Q: What does r2SCAN meta-GGA give for ordered GaTe0.5Se0.5 in R3m, no. 160?
A: The heat of formation is -0.53 eV/atom.

Q: What does r2SCAN meta-GGA give for LaRu2ZnP in P4/nmm?
A: The heat of formation is -0.76 eV/atom.

Q: What does r2SCAN meta-GGA give for Nb11WSi11B in Amm2, no. 38?
A: The heat of formation is -0.54 eV/atom.

Task: estimate the r2SCAN meta-GGA result for ScP in F-43m.
Answer: heat of formation -1.16 eV/atom
In the lab, ScP (Fm-3m) shows a formation enthalpy of -343 kJ/mol, or -1.78 eV/atom (298 K, Knudsen effusion at 1767-2209 K).

Q: What does r2SCAN meta-GGA give for TiNb2WSe2 in C2/m, no. 12?
A: The heat of formation is -0.64 eV/atom.

Task: estimate the r2SCAN+rVV10 result for Tb6IrI10 in P-1, no. 2.
Answer: heat of formation -1.49 eV/atom

Task: estimate the r2SCAN meta-GGA result for Ir4Cu4Be8H in Pmm2 (no spin).
Answer: heat of formation -0.36 eV/atom

Task: estimate the r2SCAN meta-GGA result for Ag8Mn7PoF48 in P1.
Answer: heat of formation -2.13 eV/atom

Q: What does DFT (PBEsol) give for Pd3Be2P in P4/mmm, no. 123?
A: The heat of formation is -0.52 eV/atom.

Q: What does r2SCAN+rVV10 give for NaBeP in P63/mmc, no. 194?
A: The heat of formation is -0.59 eV/atom.

Task: estimate the r2SCAN meta-GGA result for Zr6AlN in R-3.
Answer: heat of formation -0.59 eV/atom

Q: What does r2SCAN+rVV10 give for CsKSn2O3 in R-3m, no. 166?
A: The heat of formation is -1.59 eV/atom.

Task: estimate the r2SCAN meta-GGA result for Co3Ni4 in I4/mmm, no. 139.
Answer: heat of formation 0.00 eV/atom

Q: What does r2SCAN meta-GGA give for Ta2Ru in P4/mmm, no. 123?
A: The heat of formation is -0.31 eV/atom.

Q: What does r2SCAN meta-GGA give for Rb3W2O8 in P2/c?
A: The heat of formation is -2.18 eV/atom.

Task: estimate the r2SCAN meta-GGA result for NaMgSF in Pnma, no. 62.
Answer: heat of formation -2.27 eV/atom

Task: estimate the r2SCAN meta-GGA result for Pd5Pb2Ge in Pbam, no. 55.
Answer: heat of formation -0.28 eV/atom

Q: What does r2SCAN meta-GGA give for BiNbO4 in Cmc21, no. 36?
A: The heat of formation is -2.28 eV/atom.

Q: What does r2SCANh give for Ba4Ta6O19 in I23, no. 197?
A: The heat of formation is -3.27 eV/atom.

Task: estimate the r2SCAN meta-GGA result for ThRu3 in Pmma, no. 51.
Answer: heat of formation -0.16 eV/atom

Q: What does r2SCAN+rVV10 give for ilmenite NaSbO3?
A: The heat of formation is -1.84 eV/atom.

Q: What does r2SCAN+rVV10 give for In5Te in P-3m1, no. 164?
A: The heat of formation is -0.10 eV/atom.

Task: estimate the r2SCAN meta-GGA result for Sr7LaIr4Nb4O24 in P1, no. 1.
Answer: heat of formation -2.62 eV/atom

Task: estimate the r2SCAN meta-GGA result for ZnSc3GaAl2O10 in P21/c, no. 14.
Answer: heat of formation -3.17 eV/atom

Task: estimate the r2SCAN meta-GGA result for Tl4Hf3O12 in P-1, no. 2.
Answer: heat of formation -2.15 eV/atom

Task: estimate the r2SCAN+rVV10 result for Ba5B18 in P4/mmm, no. 123.
Answer: heat of formation -0.42 eV/atom

Task: estimate the r2SCAN meta-GGA result for WReO6 in Fm-3m.
Answer: heat of formation -2.02 eV/atom

Task: estimate the r2SCAN meta-GGA result for Mg4Au2O3 in P-3m1.
Answer: heat of formation -2.02 eV/atom

Task: estimate the r2SCAN meta-GGA result for Ho3Cu3AlSi2 in Cmc21, no. 36.
Answer: heat of formation -0.62 eV/atom

Task: estimate the r2SCAN meta-GGA result for Sr18BiV11O48 in Cm.
Answer: heat of formation -3.02 eV/atom

Q: What does r2SCAN meta-GGA give for Ti4Co9Al3 in Pm-3m, no. 221?
A: The heat of formation is -0.48 eV/atom.

Task: estimate the HSE06 hybrid DFT result for Mg3FeGeO6 in C2, no. 5.
Answer: heat of formation -2.24 eV/atom